Computed values

Calculations on a sheet of ordered GaSe0.75S0.25 in Pmc2_1 (1 layer) with PET-OMat-S+D3(BJ) (machine-learned potential) yield a formation energy of -0.54 eV per atom. Calculations on Co5V in Cmmm with PBEsol+SOC (remark: doubtful) yield a density of states within about 0.2 eV of the Fermi level of 1.215 states/eV per atom, a largest spin moment on one atom of 1.181 μB and a largest orbital moment on one atom, in size of 0.049 μB. With DFT (r2SCAN), we obtain for the BaSi2(010) surface in C2/m (6.3 Å film) an electron affinity of 2.47 eV. In the lab, BaSi2 (Pnma) shows an electron affinity of 3.2 eV (film). With DFT (PBEsol), we obtain for the Ga4NP2As(010) surface in Cm (7.4 Å film) an electron affinity of 3.98 eV. With DFT (PBEsol), we obtain for the ordered InP0.25As0.75(010) surface in Cm (8.5 Å film) an electron affinity of 4.06 eV. With DFT (PBEsol), we obtain for substitutional mercury on the indium site in InAu in P6_3/mmc (1 in 16) a substitution energy of 0.53 eV. Calculations on Ba3In3Ga2 in P63/mmc with optPBE-vdW yield a density of states within about 0.4 eV of the Fermi level of 0.555 states/eV per atom. With HISS, we obtain for the NbTaTi3(110) surface in C2/m (6.4 Å film) a density of states within about 0.2 eV of the Fermi level of 0.949 states/eV per atom. With DFT (r2SCAN), we obtain for substitutional cobalt on the ruthenium site (next to 11 Cu and 1 Ru) in Cu8Ru3 in C2/m (1 in 9) a substitution energy of -0.77 eV. Calculations on the Cu6Co(10-11) surface in R-3m (10.8 Å film) with DFT (PBEsol) yield a surface energy of 1.98 J/m². Calculations on the AgTeI(010) surface in C2/m (8.4 Å film) with HISS+SOC (remark: doubtful: a missing or small moment may come from starting with too little spin, or none) yield a calculated band gap of 0.00 eV. With hybrid DFT (HSE06), we obtain for RuFrF6 in R-3m a calculated widest gap near the Fermi level of 3.833 eV, a calculated gap between filled and empty levels of 3.833 eV and a largest spin moment on one atom of 1.899 μB.